{"compound": "Sc2S3 (scandium(III) sulfide)", "space_group": "C2/m", "system": "(131)-oriented surface", "method": "r2SCAN+rVV10", "ionization potential (IP) [eV]": 5.90}
{"compound": "magnesium iron vanadium oxide MgFeVO4", "space_group": "Imma", "method": "HSE06", "computed min. direct gap [eV]": 1.52, "mass density [g/cm^3]": 4.38, "energy above the lowest-energy combination of other phases [meV per atom]": 81}
{"compound": "MgSc2S4 (magnesium scandium sulfide)", "space_group": "C2/m", "system": "without spin polarization", "method": "r2SCAN+rVV10", "enthalpy of formation [eV atom⁻¹]": -2.06}
{"compound": "magnesium palladium carbide MgPdC", "space_group": "P42/mmc", "method": "r2SCAN", "volume per atom [Å³/atom]": 14.2}
{"compound": "intermetallic NiPd3Cu2", "space_group": "P-3m1", "system": "u: 6.9, double counting: fixed, bands: r2scan, kelvin: 600", "method": "r2SCAN+DMFT at 600 K with U = 6.9 eV and a fixed double counting, paramagnetic", "DMFT gap in the paramagnetic phase [eV]": 0.0, "largest screened local moment along one axis from paramagnetic DMFT [μ_B]": 0.80, "highest DMFT-calculated instantaneous local moment along the quantization axis [μ_B]": 1.04}
{"compound": "InSn3Sb", "space_group": "C2/m", "system": "(310) surface", "method": "r2SCAN+rVV10", "remark": "perhaps lowered by a distortion", "surface formation energy [J m⁻²]": 0.68}
{"compound": "Ba2Si(BF4)2F6", "space_group": "P1", "system": "(1-10) surface", "method": "r2SCAN", "surface formation energy [J m⁻²]": 0.27}
{"compound": "BaCu2S2", "space_group": "P21/c", "method": "r2SCAN", "enthalpy of formation [eV atom⁻¹]": -1.06}
{"compound": "intermetallic Mn2Al5", "space_group": "P4/mbm", "system": "(201)-oriented surface", "method": "r2SCAN", "workfunction [eV]": 4.26}
{"compound": "calcium titanium fluoride Ca2TiF6", "space_group": "P-3m1", "method": "r2SCAN", "enthalpy of formation [eV atom⁻¹]": -3.89}
{"compound": "BNO4", "space_group": "P21/c", "method": "r2SCAN+rVV10", "enthalpy of formation [eV atom⁻¹]": -1.15}
{"compound": "SrMoSiO6", "space_group": "P1", "method": "r2SCAN", "volume per atom [Å³/atom]": 14.0}
{"compound": "Zr2PtSb4", "space_group": "P21/m", "method": "r2SCAN+rVV10", "volume per atom [Å³/atom]": 22.9}
{"compound": "intermetallic Mn4IrAl", "space_group": "Amm2", "system": "(102)-oriented surface", "method": "r2SCAN", "surface formation energy [J m⁻²]": 1.93}
{"compound": "gadolinium magnesium oxide Gd2MgO4", "space_group": "P21/m", "method": "r2SCAN", "remark": "the magnetic order is undecided", "largest site-resolved magnetic moment [μ_B]": 6.87, "saturation magnetization [T]": 0.00, "energy of the lowest non-ferromagnetic order relative to the ferromagnetic state [meV per magnetic atom]": -3}
{"compound": "SrIr2O5", "space_group": "P-1", "method": "r2SCAN", "largest site-resolved magnetic moment [μ_B]": 0.49, "saturation magnetization [T]": 0.00, "energy of the lowest non-ferromagnetic order relative to the ferromagnetic state [meV per magnetic atom]": -11}
{"compound": "AgZrNSe", "space_group": "Pmn21", "method": "HSE06", "computed min. direct gap [eV]": 1.93, "computed band gap with SOC [eV]": 1.83}
{"compound": "lutetium vanadium oxide Lu2VO5", "space_group": "C2/m", "method": "r2SCAN+U", "volume per atom [Å³/atom]": 12.2}
{"compound": "YbMnSiO5", "space_group": "P-1", "method": "r2SCAN", "remark": "not an altermagnet", "current spin polarization along the optimal direction [%]": 0.00, "largest altermagnetic band splitting [eV]": 0.00, "average AM spin splitting [eV]": 0.000}
{"compound": "Mg3VN2Se2", "space_group": "Pc", "method": "r2SCAN+rVV10", "remark": "the magnetic order is undecided", "largest site-resolved magnetic moment [μ_B]": 1.26, "saturation magnetization [T]": 0.09, "magnitude of the spin polarization at the Fermi level [%]": 100, "energy of the lowest non-ferromagnetic order relative to the ferromagnetic state [meV per magnetic atom]": 0.0}
{"compound": "nickel palladium antimonide Ni2Pd5Sb", "space_group": "I4/mmm", "method": "r2SCAN", "net magnetization [Bohr magnetons per atom]": 0.00}
{"compound": "Sr2FeCrO5", "space_group": "P-6m2", "method": "r2SCAN+U", "largest site-resolved magnetic moment [μ_B]": 3.59, "saturation magnetization [T]": 0.00, "energy of the lowest non-ferromagnetic order relative to the ferromagnetic state [meV per magnetic atom]": -170.3}
{"compound": "manganese niobium oxide MnNbO4", "space_group": "I41md", "method": "r2SCAN+U", "largest altermagnetic band splitting [eV]": 0.28, "average AM spin splitting [eV]": 0.099, "E(lowest non-altermagnetic order) − E(lowest altermagnetic order) [meV per magnetic atom]": 0.0}
{"compound": "CoSiTe4", "space_group": "P21", "method": "r2SCAN+rVV10", "enthalpy of formation [eV atom⁻¹]": -0.09}
{"compound": "MgSiO3 (magnesium metasilicate)", "space_group": "P63/mmc", "system": "without spin polarization", "method": "r2SCAN", "mass density [g/cm^3]": 3.59, "cohesive energy of the solid [eV atom⁻¹]": 5.75, "measured": "MgSiO3 (phase not stated): density = 3.21 g/cm³ (293 K)"}
{"compound": "magnesium molybdenum oxide Mg2MoO5", "space_group": "P21/m", "method": "r2SCAN", "volume per atom [Å³/atom]": 11.9}
{"compound": "intermetallic Mn2IrAl", "space_group": "Pmn21", "method": "r2SCAN", "volume per atom [Å³/atom]": 13.9}
{"compound": "intermetallic ZrNb3Fe8", "space_group": "P3m1", "system": "double counting: fixed, bands: r2scan, kelvin: 600", "method": "r2SCAN+DMFT at 600 K with a fixed double counting", "minimum of the magnetic-ion character at the VBM and at the CBM (DMFT, 0 if gapless or if the gap is set by a wide band) [%]": 0.00}
{"compound": "platinum selenide Pt5Se4", "space_group": "P21/c", "method": "the learned potential PET-MAD, at its own relaxed structure and not DFT's", "MLIP-relaxed volume [Å³/atom]": 18.79, "MLIP formation energy (MLIP-relaxed structures) [eV atom⁻¹]": -0.147, "MLIP energy above competing phases (MLIP-relaxed structures) [meV per atom]": 226, "measured": "volume = 18.35 Å³/atom (diffraction), formation enthalpy = -58 kcal/mol (298 K)"}
{"compound": "beta-boron oxide", "space_group": "Cmc21", "method": "r2SCAN", "shear modulus [GPa]": 171, "Young modulus [GPa]": 386, "measured": "B2O3 (amorphous): shear modulus = 6.4 GPa (solid-like (unrelaxed) modulus of the glass), Young's modulus = 17.4 GPa (293 K)"}
{"compound": "magnesium cadmium sulfide MgCdS2", "space_group": "P2/m", "method": "r2SCAN+rVV10", "enthalpy of formation [eV atom⁻¹]": -1.17}
{"compound": "CdZn2TeSe2", "space_group": "Cc", "system": "(30-1) surface", "method": "r2SCAN+rVV10", "surface formation energy [J m⁻²]": 0.42}